Computed values

When MgRh4Ir3 in C2/m is calculated with r²SCAN, the mean interband ε2 from 800 to 2500 nm is 97. We ran r²SCAN on Nb3O7F in Cmmm and found that its mean Bader charge (Nb) is 2.94 e, its mean Bader charge (O) is -1.16 e and its mean Bader charge (F) is -0.72 e. When Ti2MoGe in P4/mmm is calculated with r²SCAN, the electrons per atom (filled shells, Ge 4p) is 3.1 and the band centre from the Fermi level (filled shells, Ge 4p) is -3.43 eV. We ran r2SCAN+rVV10 on K3PrTm2Se6 in C2/m and found that its electron mass (along a) is 0.47 m_e, its electron mass (along b) is 0.47 m_e and its electron mass (normal to the ab plane) is 0.72 m_e. We ran r²SCAN on BiAg5Se6 in C2/m and found that its reflectance (450 nm) is 36 %, its reflectance (550 nm) is 30 %, its reflectance (633 nm) is 48 % and its reflectance (650 nm) is 51 %. We ran r2SCAN+rVV10 on YCeH2Cl4 in P-6m2 and found that its volume is 21 Å³/atom. We ran r²SCAN on TiZrCS in P63mc and found that its plasma frequency is 2.89 eV, its rms Fermi velocity is 4.46 ×10⁵ m/s, its resistivity times mean free path is 29.4 ×10⁻¹⁶ Ω m², its lowest plasma frequency is 2.20 eV, its highest plasma frequency is 3.18 eV and its resistivity times mean free path along best axis is 24.6 ×10⁻¹⁶ Ω m². When Al2Pt2Ca in P4/nmm is calculated with r²SCAN, the electrons per atom (filled shells, Pt 5d) is 9.1, the band centre from the Fermi level (filled shells, Pt 5d) is -4.02 eV, the electrons per atom (filled shells, Al 3p) is 2.3 and the band centre from the Fermi level (filled shells, Al 3p) is -3.61 eV. When MnLuSi in Pnma is calculated with r²SCAN, the states at the Fermi level is 0.69 per eV per atom. We ran r²SCAN on Ga3Zn4AuCa2 in P-4m2 and found that its bulk modulus is 69 GPa. We ran r2SCAN+U on Cu2Na2TeO6 in C2/m and found that its volume is 12 Å³/atom. Experiment gives Cu2Na2TeO6 (C2/m) a volume of 12.23 Å³/atom (200 K, diffraction). We ran r2SCAN+rVV10 on AcKCs2Cl6 in P21/c and found that its band centre from the valence band top (filled shells, Ac 5f) is -0.55 eV, its electrons per atom (filled shells, Cl 3p) is 5.6 and its band centre from the valence band top (filled shells, Cl 3p) is -0.52 eV.